1. AlGa₂As₃ [#44], under biaxial strain of +0.75% in the (001) plane: r2SCAN longest distance from Al to its first shell of neighbours 2.464 Å, strain normal to the (001) plane -0.670 %
2. thenardite (Na2SO4) [Fddd], +3% biaxial strain in the (001) plane: MACE-MPA-0+D3(BJ) (machine-learned potential) volume 13.3 Å³/atom; vs lab value: unstrained Na2SO4 (Fddd): volume 12.67 Å³/atom (diffraction)
3. TiSiO4 [Cmmm], -0.75% uniaxial strain along [100]: MACE-MPA-0+D3(BJ) (machine-learned potential) volume 9.1 Å³/atom
4. Ge₅Si₇ [#156], +1% strain applied along the [11̄00] axis: r2SCAN theoretical smallest direct gap 0.628 eV
5. GeSi₅N₈ [#82]: LDA lattice constant a 6.468 Å, lattice constant c 6.514 Å, density 3.962 g/cm³, mean distance to the nearest neighbour 1.742 Å, shortest distance from Ge to its first shell of neighbours 1.823 Å, longest distance from Ge to its first shell of neighbours 1.823 Å
6. ZnMgO₂ [#164], -2.4% strain applied along the [112̄0] axis: r2SCAN lattice constant a 2.995 Å, lattice constant c 14.75 Å, density 5.376 g/cm³, mean distance to the nearest neighbour 2.092 Å, shortest distance from Mg to its first shell of neighbours 2.076 Å, longest distance from Mg to its first shell of neighbours 2.133 Å
7. SnSi₃ [#160], +1.5% strain applied along the [112̄0] axis: AM05 lowest optical phonon at the zone centre (negative if imaginary) 76.11 cm⁻¹
8. MnMgOS [#8]: r2SCAN theoretical band gap 0.98 eV
9. low cristobalite (SiO₂), [110] axis strained by +2%, remaining dimensions unchanged: PBE energy relative to the unstrained cell 0.849 meV/atom, uniaxial stress, positive in tension 1.133 GPa
10. PbF₂ [#225], under biaxial strain of -2.4% in the (001) plane: PBEsol volume 16.3 Å³/atom; vs lab value: unstrained PbF2 (Fm-3m): volume 17.38 Å³/atom (diffraction)
11. VZr₂ [#187], keeping the Ti₂V lattice: revPBE density of states within about 0.2 eV of the Fermi level 1.085 states/eV per atom, mean Fermi velocity 3.101 10⁵ m/s
12. AlIn₂ScN₄ [#111]: PBE lowest optical phonon at the zone centre (negative if imaginary) 117.1 cm⁻¹, mean electronic relative permittivity 6.707, long-wavelength refractive index (mean over directions) 2.590